Within HSEsol, SrPb2N2 [P-3m1, trigonal] (lattice parameters set to SrCa2N2 values) is found to have a theoretical band gap of 0.40 eV. Within HSE06, FeCoNi [P3m1] (on the lattice of RuCoNi) (remark: doubtful: the cell isn't fully relaxed) is found to have a net moment of 1.91 μB/atom. Experimentally, unstrained Fe0.3333Co0.3333Ni0.3333 (alloy, Fm-3m) has a saturation moment per atom of 1.7 μB (5 K, SQUID magnetometry). Within N12, C2H4N4 [P2_1/c, monoclinic] (at p = 0.5 GPa) is found to have a hole mass (harmonic mean over directions) of 5.283 m_e. A sheet of Hf3TiS8 (-1.5% biaxial strain in its plane) was studied in HSE06, where its theoretical smallest direct gap equals 1.425 eV, its energy relative to the unstrained cell equals 5.557 meV/atom and its mean in-plane stress, positive in tension equals -1.640 N/m. Mn3Pt [Pm-3n, cubic] (magnetic ordering: UUD) was studied in LDA (remark: doubtful), where its energy relative to the parallel start equals -8.069 meV per Mn atom. Within r2SCAN, TlMgSbBr6 [P312, trigonal] (at p = 1 GPa) is found to have a hole mass (harmonic mean over directions) of 1.629 m_e. Within BEEF-vdW, Al2P4N3As3 [Amm2, orthorhombic] is found to have an energy of formation of 0.17 eV/atom. SrMg5P4 [P-3m1] was studied in r2SCAN, where its mean electron mass equals 0.47 m_e. Within MACE-MPA-0 (machine-learned potential), SrPb5Te6 [C2/m] (+1.5% biaxial strain in the (001) plane) is found to have a volume of 36.5 Å³/atom. Within SevenNet-l3i5 (machine-learned potential), hcp indium (remark: doubtful: it relaxed to a cell whose proportions differ from the given one's by over 8%) is found to have a volume of 27.8 Å³/atom. As measured, In (I4/mmm) has a volume of 26.14 Å³/atom (diffraction). Within HSE06, W2VTe4Se2 [P3m1, trigonal] is found to have a net moment of 0.12 μB/atom. Within r2SCAN, MoRuIrO6 [P-3m1, trigonal] (at p = 2 GPa) is found to have a density of states within about 0.4 eV of the Fermi level of 0.263 states/eV per atom, a spin polarisation near the Fermi level of -7.13 % and a largest spin moment on one atom of 1.777 μB. Zr3PtS6Se2 [P3m1] was studied in r2SCAN+D3(BJ), where its energy of formation equals -1.47 eV/atom. Sc4CoCu3 [P4/mmm] (-1.2% biaxial strain in the (001) plane) was studied in HSE06, where its density of states within about 0.2 eV of the Fermi level equals 0.521 states/eV per atom and its spin polarisation near the Fermi level equals 3.67 %. WCu6Al5 [Cmmm] was studied in r2SCAN, where its volume equals 13.2 Å³/atom. D022 vanadium trialuminide (+1% biaxial strain parallel to (110)) was studied in HSEsol, where its density of states within about 0.2 eV of the Fermi level equals 0.124 states/eV per atom. V2Pt2Se5Te3 [P3m1, trigonal] was studied in r2SCAN+rVV10, where its net moment equals 0.20 μB/atom. Within SevenNet-0 (machine-learned potential), AgTlO2 [R-3m, rhombohedral] is found to have a bulk modulus of 82 GPa. Within HSE12s, K2SnF6 (potassium hexafluorostannate(IV)) [P-31m, trigonal] is found to have a theoretical band gap of 8.43 eV. Within GFN1-xTB (tight binding), WMo3S6Se2 [Imm2] (remark: doubtful: it relaxed to a cell whose proportions differ from the given one's by over 8%) is found to have a hole mass (harmonic mean over directions) of 1.221 m_e. NbCr3Al2C2 [P3m1] (-3% biaxial strain in the (0001) plane) was studied in r2SCAN+rVV10 (remark: doubtful: the average over energy may be far from the value at the Fermi level itself, and can even change the other way), where its density of states within about 0.2 eV of the Fermi level equals 0.630 states/eV per atom. V10Fe [C2/m] was studied in MACE-MPA-0 (machine-learned potential), where its shear modulus (Hill average) equals 54.57 GPa, its Young's modulus (Hill average) equals 150.6 GPa, its Poisson's ratio (Hill average) equals 0.380, its longitudinal speed of sound in a polycrystal equals 6.545 km/s, its transverse speed of sound in a polycrystal equals 2.885 km/s and its elastic Debye temperature equals 412.2 K. HfFeSb [P63mc] was studied in WC (remark: doubtful: it includes the strain energy of another functional's geometry), where its energy of formation equals -0.40 eV/atom. Within r2SCAN+D3(BJ), O (oxygen) [P4_2/mnm, tetragonal] (at p = 1.5 GPa) is found to have a largest spin moment on one atom of 0.658 μB.